[DFT-HSE06] SrLa₂AlO₄N (I4/mcm): calculated Eg (direct) = 2.56 eV, calculated Eg^SOC = 2.49 eV, ρ = 5.88 g/cm^3, ΔE vs. competing phases = 155 meV/atom
[DFT-HSE06] Mg₃CrN₄ (I4̄2m): calculated Eg (direct) = 3.21 eV
[DFT-HSE06] HfTaO₃N (P2₁/c): calculated Eg (direct) = 3.65 eV, ρ = 10.55 g/cm^3, ΔE vs. competing phases = 3 meV/atom; vs observed: Ta0.5Hf0.5N0.5O1.5 (alloy, P21/c): smallest direct gap = 2.66 eV (diffuse reflectance)
[DFT-HSE06] TlNdP2S7 (P21/c) (remark: 4f levels left out): calculated Eg (direct) = 3.36 eV, calculated Eg^SOC = 3.32 eV
[r2SCAN+U] Cu₃TiO₄ (P1̄): calculated Eg (direct) = 0.81 eV
[DFT-HSE06] Sr₄Zr₄O₁₁ (Pm): calculated Eg (direct) = 0.83 eV, calculated Eg^SOC = 0.73 eV
[DFT-HSE06] rhenium triiodide (C2/m): calculated Eg (direct) = 1.12 eV, calculated Eg^SOC = 1.12 eV
[r2SCAN+U] FeHf(BO₃)₂ (P1̄): calculated Eg (direct) = 3.32 eV
[DFT-HSE06] CoTi₃O₇ (P1̄): calculated Eg (direct) = 3.05 eV
[DFT-HSE06] RbTbS₂ (R3̄m) (remark: 4f levels left out): calculated Eg (direct) = 3.91 eV, calculated Eg^SOC = 3.15 eV
[DFT-HSE06] Zn₅Al₁₈O₃₂ (R3m): calculated Eg (direct) = 5.14 eV, ρ = 4.27 g/cm^3, ΔE vs. competing phases = 21 meV/atom
[DFT-r2SCAN] nickel metavanadate (C2/m): calculated Eg (direct) = 1.99 eV
[DFT-r2SCAN] CdS₂ (Pnnm): calculated Eg (direct) = 1.45 eV
[DFT-HSE06] TmCu₃I₃Br₃ (P3̄1m) (remark: 4f levels left out): calculated Eg (direct) = 3.10 eV, calculated Eg^SOC = 2.57 eV
[DFT-HSE06] ferroelectric barium aluminate: calculated Eg (direct) = 5.85 eV; vs observed: optical gap = 6.5 eV (roughly, at 10 K, by ultraviolet excitation spectroscopy, on a powder)
[DFT-HSE06] Ho₂MgGeO₆ (Pmc2₁) (remark: 4f levels left out): calculated Eg (direct) = 4.46 eV
[DFT-HSE06] ZnInBr₃ (Pnma): calculated Eg (direct) = 2.75 eV
[DFT-HSE06] KGaHf₂O₆ (Cmcm): calculated Eg (direct) = 5.61 eV
[DFT-HSE06] pyrochlore Er₂Pd₂O₇ (remark: 4f levels left out): calculated Eg (direct) = 3.00 eV, calculated Eg^SOC = 2.72 eV
[DFT-HSE06] Ba₄LaSbSe₄ (I4/m): calculated Eg (direct) = 1.35 eV, calculated Eg^SOC = 1.22 eV
[r2SCAN+rVV10] germanium telluride (P6₃mc): calculated Eg (direct) = 1.41 eV
[DFT-HSE06] claudetite II (As2O3) (P21/c): calculated Eg (direct) = 5.38 eV, calculated Eg^SOC = 5.14 eV; vs observed: band gap = 4.0 eV (monoclinic)
[DFT-HSE06] La₂ZnSiN₄ (I4̄): calculated Eg (direct) = 3.21 eV, calculated Eg^SOC = 2.98 eV, ρ = 6.39 g/cm^3, ΔE vs. competing phases = 172 meV/atom
[DFT-HSE06] Ag₃Ga₃Te₂O₁₂ (Ia3̄d): calculated Eg (direct) = 1.73 eV, calculated Eg^SOC = 1.65 eV
[DFT-HSE06] Bi₁₂RhTa₂ReO₂₈ (P1): calculated Eg (direct) = 2.07 eV, ρ = 9.10 g/cm^3, ΔE vs. competing phases = 36 meV/atom
[DFT-HSE06] CaAgN (I4/mmm): calculated Eg (direct) = 1.78 eV, calculated Eg^SOC = 0.70 eV
[DFT-HSE06] NaLiSn₂N₂ (Pmc2₁): calculated Eg (direct) = 2.25 eV
[DFT-HSE06] MnInGa₂O₆ (P1̄): calculated Eg (direct) = 3.24 eV, ρ = 5.74 g/cm^3, ΔE vs. competing phases = 15 meV/atom
[DFT-HSE06] Cs₂MgHg₂S₄ (Ibam): calculated Eg (direct) = 3.45 eV
[DFT-HSE06] N-niobium pentoxide: calculated Eg (direct) = 3.48 eV; vs observed: Nb2O5 (orthorhombic, Pbam): band gap = 3.5 eV
[DFT-HSE06] copper metavanadate (P2₁/c): calculated Eg (direct) = 3.81 eV, ρ = 3.59 g/cm^3, ΔE vs. competing phases = 5 meV/atom
[DFT-HSE06] Mg2SnS4 (Pnma): calculated Eg (direct) = 3.25 eV; vs observed: band gap = 2.05 eV (orthorhombic, approximate)